r2SCAN+rVV10 predicts that a (11-23)-oriented surface of AsF5 (arsenic pentafluoride) (P63/mmc) has a γ_surf of 0.1 J m⁻².
r²SCAN gives the Lu6Ni2Sn(110) surface (Immm) (spin polarization neglected) a WF of 3.8 eV.
r2SCAN+rVV10 gives a (100)-oriented surface of AlSb (aluminum antimonide) a γ_surf of 1.0 J m⁻².
r²SCAN gives Ta3Mo2Os (Cmmm) a bulk modulus K of 264 GPa.
diffusion Monte Carlo on cohesion (with LDA's fixed nodes, against r2SCAN) predicts that stishovite (silicon dioxide) has a diffusion Monte Carlo correction to the cohesive energy of 0.04 eV atom⁻¹.
HSE predicts that Mn2Ti3Sn(PO4)6 (R3) (remark: the magnetic order is undecided) has a largest atomic magnetic moment of 4.37 μ_B and a volume magnetization μ_0M of 0.21 T.
r²SCAN gives Ti4MoN4 (I4/m) a mean atomic volume of 10 A^3/atom.
r²SCAN predicts that La2GdO3 (P-3m1) has a G-modulus of 71 GPa and a Young's modulus E of 182 GPa.
r²SCAN predicts that Y3Si (Pnma) has a density of 4.36 g/cm^3, an energy above the lowest-energy combination of other phases of 24 meV/atom, a cohesive energy E_c of 4.76 eV atom⁻¹ and a D(E_F) of 0.41 per eV per atom.
r²SCAN gives Ti2Si2O7 (C2/m) a density of 3.61 g/cm^3, an energy above the lowest-energy combination of other phases of 39 meV/atom and a cohesive energy E_c of 6.56 eV atom⁻¹.
HSE gives Ca3NBr3 (P21/m) a computed electronic band gap of 3.7 eV.
r²SCAN predicts that Eu2IrGa3 (P63/mmc) has a computed electronic band gap of 0.0 eV. Experiment gives it a band gap of 0 eV (metallic, no gap).